Computed values

With PET-OMAD-S (machine-learned potential), we obtain for cubic MgTaRu$_{2}$ [No. 225] a volume of 14.8 A^3/atom.
Calculations on orthorhombic Ag$_{2}$POF$_{5}$ [No. 44] with PBEsol (remark: doubtful) yield a unit cell dimension a of 6.015 Å and a c of 6.245 Å.
Calculations on ZrNi6Si4 [P-6m2] with PET-OMat-S (machine-learned potential) yield a minimum optical phonon frequency ω$_{min}$ at the Γ point (imaginary modes negative) of 120.0 cm-1.
With LDA, we obtain for monoclinic ScIn$_{2}$AlO$_{6}$ [No. 12] a computed direct band gap of 1.783 eV.
With r2SCAN, we obtain for rhombohedral CaBi$_{2}$HfO$_{6}$ [No. 146] (-1.2% biaxial strain in the (0001) plane) a computed E$_{gap}$ of 3.58 eV.
Calculations on Ga3AlSbAs3 [Pm] with PBEsol (remark: without LO-TO splitting) yield a highest-frequency Γ mode without LO–TO splitting of 335 cm-1.
Calculations on tetragonal CaCuGa$_{2}$Ge [No. 107] with r2SCAN yield a room-temperature resistivity of 11.5 micro-ohm cm.
Calculations on tetragonal NbAs [No. 109] (+3.6% shear strain between [100] and [001]) with PBEsol (remark: without LO-TO splitting) yield a highest-frequency Γ mode without LO–TO splitting of 279 cm-1. As measured, unstrained NbAs (body-centred tetragonal, non-centrosymmetric (C4v), I41md) has a highest zone-centre phonon of 275 cm⁻¹ (single crystal, 300 K, Raman spectroscopy).